DFT results

1. ZrTi3Zn4 (P4mm, tetragonal): DFT-PBEsol (remark: doubtful) electron-phonon coupling constant λ 0.586
2. Pt3Zn (P4/mmm, tetragonal): DFT (r2SCAN) energy of formation -0.31 eV per atom
3. SnPtGe (F-43m): PET-OMat-S (machine-learned potential) energy of formation -0.37 eV per atom
4. Sr2TeI2 (P-3m1, trigonal), (0001) in-plane biaxial strain of +2%, no out-of-plane cell relaxation: DFT (LDA) (remark: without LO-TO splitting) top optical phonon 148 cm⁻¹
5. Rb2ThAu2S4 (C2/m, monoclinic): DFT-PBEsol (remark: doubtful) long-wavelength refractive index (mean over directions) 2.590
6. In2AsN (P4/mmm, tetragonal): TASK theoretical band gap 0.00 eV
7. Ba2TaSnO6 (P4/mmm, tetragonal), at 8 GPa: DFT (LDA) density of states within about 0.2 eV of the Fermi level 0.268 states/eV per atom
8. Y2SSeH2 (P-3m1, trigonal): MACE-MPA-0+D3(BJ) (machine-learned potential) volume 15.7 Å³ per atom
9. YCd2AsO6 (R3, rhombohedral): DFT (LDA) volume 11.8 Å³ per atom
10. Hf2MoFe (Fm-3m, cubic): DFT-PBEsol lowest optical phonon at the zone centre (negative if imaginary) 153.8 cm⁻¹
11. SrMgS2O8 (R-3, rhombohedral), under biaxial strain of +3% in the (0001) plane: DFT-PBEsol (remark: without LO-TO splitting) top optical phonon 1146 cm⁻¹
12. GeInSbSe (P3m1, trigonal): DFT (LDA) (remark: doubtful: it relaxed to a cell whose proportions differ from the given one's by over 8%) energy of formation -0.17 eV per atom
13. YLu3S8 (P1, triclinic): PET-OMat-S (machine-learned potential) (remark: without LO-TO splitting) top optical phonon 489 cm⁻¹
14. Si7Ge9 (P3m1): PET-OMat-S (machine-learned potential) lowest optical phonon at the zone centre (negative if imaginary) 38.34 cm⁻¹
15. La3SnO (Pm-3m), +0.8% biaxial strain in the (001) plane: AM05 density of states within about 0.2 eV of the Fermi level 0.971 states/eV per atom, energy relative to the unstrained cell 1.401 meV/atom, mean in-plane stress, positive in tension 1.204 GPa
16. Pd5IrAg2 (P2/m, monoclinic): PET-OMat-S (machine-learned potential) volume 15.7 Å³ per atom
17. Ge3Si2C (P3m1, trigonal): GFN1-xTB (tight binding) lowest optical phonon at the zone centre (negative if imaginary) 55.95 cm⁻¹
18. Fe2Ga2S5 (P-3m1, trigonal), [11-20] axis strained uniaxially by -1.2%: r2SCAN+rVV10 (remark: not the ground state) mean transverse strain 0.530 %
19. Zr2AgAl (Cmmm, orthorhombic): DFT (r2SCAN) density of states within about 0.4 eV of the Fermi level 0.735 states/eV per atom
20. Sn2PbSi (P3m1): DFT (LDA) volume 30.2 Å³ per atom
21. FeMn4Ge3 (P4/mmm, tetragonal): hybrid DFT (HSE06) net moment 2.42 μB per atom [measured: Mn0.8Fe0.2Ge0.6 (alloy, P63/mcm): saturation moment per atom 1.469 μB (saturation moment per metal atom)]
22. GaAlSb2 (P2/m): PBEsol+D4 theoretical band gap 0.00 eV
23. SrN6 (Fddd): rev-vdW-DF2 energy of formation -0.26 eV per atom [measured: formation enthalpy 8.8 kJ/mol, or 0.013 eV/atom (298 K)]
24. SrAg4 (I4/mmm, tetragonal): r2SCAN+rVV10 energy of formation -0.10 eV per atom